{"compound": "SrY₂O₄", "space_group": "Cmcm", "method": "DFT (PBEsol)", "softest optical mode frequency at q = 0 (negative if unstable) [cm⁻¹]": 51.95, "one-third of the trace of the high-frequency dielectric tensor": 4.193, "average lattice thermal conductivity at 300 K [W/mK]": 7.693, "direction-averaged lattice contribution to the thermal conductivity at 300 K with every element isotopically pure [W/mK]": 7.706, "orientationally averaged refractive index in the long-wavelength limit": 2.048, "expt.": "SrY2O4 (Pnma): thermal conductivity 7.6 W/(m K) (polycrystal, 99% dense, 300 K, laser flash with DSC heat capacity)"}
{"compound": "IrPdCuGa", "space_group": "F4̄3m", "method": "DFT (r2SCAN)", "total EPC strength λ": 0.120, "mean free path of electrons at 300 K [nm]": 31.19}
{"compound": "Ti₂ZnN MAX phase", "system": "-1.2% strain applied along the [11̄00] axis", "method": "DFT (r2SCAN)", "average volume per atom [Å³ per atom]": 12.9}
{"compound": "InZrCu₄", "space_group": "F4̄3m", "method": "hybrid DFT (HSE06)", "softest optical mode frequency at q = 0 (negative if unstable) [cm⁻¹]": 97.68}
{"compound": "α-AuO₂F₆", "system": "at 1 GPa", "method": "rVV10", "softest optical mode frequency at q = 0 (negative if unstable) [cm⁻¹]": 98.73}
{"compound": "MgY₂Cu", "space_group": "P4mm", "system": "in the unit cell of MgY₂Ag", "method": "DFT (PBEsol)", "remark": "doubtful: two programs disagree under PBEsol", "out-of-plane (c-axis) ρλ product [10⁻¹⁶ Ω m²]": 18.28}
{"compound": "Fe₂O₃", "space_group": "R3̄c", "method": "DFT (r2SCAN)", "remark": "doubtful: two programs disagree under PBEsol", "average volume per atom [Å³ per atom]": 8.6, "expt.": "volume 10.06 Å³/atom (diffraction)"}
{"compound": "Hg₃ZnS₂Se₂", "space_group": "Cmm2", "method": "hybrid DFT (HSE06)", "enthalpy of formation [eV per atom]": -0.41}
{"compound": "FePt₂In", "space_group": "P4/mmm", "method": "SOGGA", "remark": "not the ground state", "enthalpy of formation [eV per atom]": -0.25}
{"compound": "Mg₃Cu₂Ag₃", "space_group": "P6̄2m", "method": "AM05", "enthalpy of formation [eV per atom]": -0.08}
{"compound": "Ag₂TiSeTe₂", "space_group": "Cmc2₁", "method": "BEEF-vdW", "average volume per atom [Å³ per atom]": 31.0}
{"compound": "Ti2SSe2Te", "space_group": "P3m1", "method": "HSE06+D3(BJ)", "softest optical mode frequency at q = 0 (negative if unstable) [cm⁻¹]": 39.99}
{"compound": "RbNaLi₂S₂", "space_group": "P4mm", "method": "WC", "hole effective mass (harmonic mean over directions) [m_0]": 1.083}
{"compound": "ZrTiPd2Si2", "space_group": "P-4m2", "method": "DFT (PBEsol)", "average volume per atom [Å³ per atom]": 17.4}
{"compound": "Ge₄S₂Se₅Te", "space_group": "P3m1", "method": "BEEF-vdW", "mean density of states in a window of roughly ±0.4 eV centred on E_F [states/eV per atom]": 0.347}
{"compound": "Ti₂RuB₂", "space_group": "P4/mbm", "method": "optB86b-vdW", "mean density of states in a window of roughly ±0.2 eV centred on E_F [states/eV per atom]": 0.213}